Within PBE, InGaAl2O6 in R3, rhombohedral is found to have a computed Eg (direct) of 3.426 eV.

Within LAK, a sheet of In5GaTe2Se4 (-3% biaxial strain in its plane) is found to have a computed Eg (direct) of 1.701 eV.

Within HSE06@PBE, In2Al8P5Sb5 in Cm, monoclinic is found to have a computed Eg (direct) of 1.105 eV.

An ultrathin sheet of platinum diselenide was studied in WC, where its computed Eg (direct) equals 1.556 eV.

Within GW (G0W0@LDA), antifluorite Li2S in Fm-3m (+3.6% biaxial strain in the (110) plane, other dimensions held) is found to have a computed Eg (direct) of 5.536 eV.

tin nitride in P31c, trigonal was studied in r²SCAN, where its computed Eg (direct) equals 0.714 eV. Experiment gives Sn3N4 (γ, spinel, Fd-3m) a band gap of 1.55 eV.

Within r²SCAN, Y2Ga2AlInN6 in P1 is found to have a computed Eg (direct) of 2.603 eV.

Within GW (G0W0@PBEsol), In2GaAlN4 in P3m1, trigonal is found to have a computed Eg (direct) of 1.124 eV.

Within PBE0@PBE, Ca2H3PO6 in P-62m (+3.6% uniaxial strain along [0001], other dimensions held) is found to have a computed Eg (direct) of 4.290 eV.

Ba3SrTe4 in Pm-3m, cubic (+1% uniaxial strain parallel to [110]) was studied in LDA, where its computed Eg (direct) equals 1.741 eV.

MgTeO in R3, rhombohedral was studied in RPBE, where its computed Eg (direct) equals 0.598 eV.

Cd5S3SeTe in Imm2, orthorhombic (pressurized to 6 GPa) was studied in HSE06+D3(BJ), where its computed Eg (direct) equals 1.597 eV.

Within PBE+D3(BJ), 2H-WSSe in P63mc (-1% biaxial strain in the (0001) plane) is found to have a computed Eg (direct) of 1.859 eV. In experiments on WSSe (alloy, P63/mmc), the optical gap is 1.77 eV (1 layer, micro-photoluminescence peak).

In3AlN4 in C2/m, monoclinic (under uniaxial strain of +2% in the [001] direction, other dimensions fixed) was studied in HSE06@PBE, where its computed Eg (direct) equals 2.176 eV.

cubic strontium titanate in Pm-3m, cubic (Pmmm initial structure) was studied in GW (G0W0@PBE), where its computed Eg (direct) equals 3.736 eV. Experimentally, it has a smallest direct gap of 3.75 eV (perovskite, ellipsometry).

Within PBE+D3(BJ), Si2GeO6 in C2, monoclinic (-0.75% uniaxial strain parallel to [100]) is found to have a computed Eg (direct) of 4.801 eV.

titanium dioxide in P3121, trigonal was studied in GFN1-xTB (tight binding), where its computed Eg (direct) equals 3.198 eV. Experimentally, TiO2 (anatase, I41/amd) has a smallest direct gap of 3.5 eV.

Within LAK, Y2In2AlN5 in R-3m is found to have a computed Eg (direct) of 2.445 eV.

delafossite LaCuO2 (biaxial ε∥ = -1.5%, (0001) plane) was studied in PBEsol+U, where its computed Eg (direct) equals 3.114 eV.

K4PbCTe in R3m, rhombohedral was studied in r²SCAN, where its computed Eg (direct) equals 1.265 eV.

zinc oxide (biaxial ε∥ = +3%, (0001) plane) was studied in GW (G0W0@PBE), where its computed Eg (direct) equals 2.031 eV. As measured, unstrained ZnO (adamantine, P63mc) has a band gap of 3.3 eV (300 K).

Within LDA (VWN), an ultrathin sheet of boron arsenide is found to have a computed Eg (direct) of 0.755 eV.

InGa3Se2S2 in P3m1, trigonal (under biaxial strain of -2.25% in the (0001) plane, other dimensions fixed) was studied in PBE0, where its computed Eg (direct) equals 2.963 eV.

Within HSE06@PBE, 2H-silicon carbide (under uniaxial strain of +1% in the [0001] direction, other dimensions fixed) is found to have a computed Eg (direct) of 5.100 eV. As measured, unstrained SiC (cubic, F-43m) has a smallest direct gap of 6.0 eV (300 K).